{"formula": "zinc-blende InSb", "sg": "F-43m", "case": "+3% biaxial strain in the (001) plane", "experiment": "unstrained InSb (F-43m): volume 33.85 Å³/atom (diffraction)", "xc": "r²SCAN", "atomic volume [Å³/atom]": 36.2}
{"formula": "CrB-type ScSi", "sg": "Cmcm", "case": "-2% uniaxial strain along [010]", "xc": "LDA", "lowest optical phonon frequency at Γ (imaginary shown as negative) [1/cm]": 196.0}
{"formula": "MgPb₂SSe₂", "sg": "P3̄m1", "xc": "PBEsol", "remark": "without LO-TO splitting", "highest optical phonon frequency at Γ [1/cm]": 254}
{"formula": "ZnMoF₆", "sg": "R3̄", "xc": "GW (G0W0 from HSE06)", "calculated band gap Eg [eV]": 4.41}
{"formula": "Pd₂AuSn₂", "sg": "P3m1", "case": "P = 3 GPa", "xc": "HSE06", "remark": "without LO-TO splitting", "highest optical phonon frequency at Γ [1/cm]": 216}
{"formula": "BaMnGa₂Ge", "sg": "P4/mmm", "case": "biaxially strained by +1.2% in the (100) plane", "xc": "N12", "atomic volume [Å³/atom]": 20.5}
{"formula": "Ta₂O₅", "sg": "Cmmm", "xc": "HSE06", "distance from oxygen to the furthest atom in its first coordination sphere [angstrom]": 2.198}
{"formula": "Ti₄TaC₄", "sg": "I4/m", "xc": "OFR2", "ΔEf [eV/atom]": -0.93}
{"formula": "GdScO₃", "sg": "Pnma", "experiment": "highest zone-centre phonon 669 cm⁻¹ (single crystal, polarized Raman scattering at room temperature)", "xc": "HSE06", "remark": "without LO-TO splitting", "highest optical phonon frequency at Γ [1/cm]": 669}
{"formula": "SnBi4S7", "sg": "P-3m1", "xc": "rVV10", "reciprocal of the direction-averaged inverse hole effective mass [m0]": 0.393, "modulus of rigidity (Hill average) [GPa]": 23.47, "E_VRH [GPa]": 59.00, "elastic stiffness c11 [GPa]": 91.90, "elastic stiffness c12 [GPa]": 27.69}
{"formula": "Mn₃Si", "sg": "P6₃/mmc", "case": "constrained to the Mn₃Ge lattice", "xc": "vdW-DF2", "total magnetic moment per atom [Bohr magnetons per atom]": 1.21}
{"formula": "IrAl", "sg": "Pm", "xc": "r²SCAN", "density of states within about 0.2 eV of the Fermi energy [states/eV per atom]": 0.373}
{"formula": "CdTa₂O₆", "sg": "C2/m", "xc": "PBEsol", "static εr": 15.3}
{"formula": "MgZr3N", "sg": "Pm-3m", "xc": "r²SCAN", "density of states within about 0.2 eV of the Fermi energy [states/eV per atom]": 0.448}
{"formula": "Pt2AgGa2", "sg": "P-3m1", "xc": "HSE06", "atomic volume [Å³/atom]": 17.2}
{"formula": "TiNiSi4", "sg": "P4/mmm", "case": "+1.6% biaxial strain in the (100) plane, other dimensions held", "xc": "SCAN+rVV10", "density of states within about 0.2 eV of the Fermi energy [states/eV per atom]": 0.355, "strain energy [meV per atom]": 8.958, "avg. in-plane stress (+ = tension) [GPa]": 5.758}
{"formula": "K₄BeP₂", "sg": "R3̄m", "xc": "r²SCAN", "ΔEf [eV/atom]": -0.52}
{"formula": "AgSn₂", "sg": "Fm3̄m", "xc": "PET-OMAD-S (machine-learned potential)", "atomic volume [Å³/atom]": 24.8}
{"formula": "Zn₃TeS₂", "sg": "I2₁2₁2₁", "case": "ε_biax = +3% in the (001) plane, all other strains zero", "xc": "PBEsol", "lowest optical phonon frequency at Γ (imaginary shown as negative) [1/cm]": 48.41}
{"formula": "NaAg₂InCl₆", "sg": "R3", "case": "biaxially strained by -3% in the (0001) plane", "xc": "WC", "atomic volume [Å³/atom]": 23.3}
{"formula": "V3Mo3Sn2", "sg": "R32", "xc": "HSEsol", "calculated band gap Eg [eV]": 0.00}
{"formula": "CaBiO3", "sg": "R3", "xc": "HISS", "calculated band gap Eg [eV]": 3.59}
{"formula": "PtPO2F6", "sg": "Cmmm", "xc": "rVV10", "remark": "without LO-TO splitting", "highest optical phonon frequency at Γ [1/cm]": 1436}
{"formula": "SrCaCl₂", "sg": "R3̄m", "xc": "PET-MAD-S 1.6 (machine-learned potential)", "remark": "doubtful: it relaxed to a cell whose proportions differ from the given one's by over 8%", "elastic stiffness c44 [GPa]": 10.07, "ν_VRH": 0.338, "longitudinal sound speed in the polycrystalline material [km s⁻¹]": 4.017, "transverse acoustic velocity vT in polycrystalline form [km s⁻¹]": 1.989, "elastic-constant Debye temperature TD [K]": 200.8}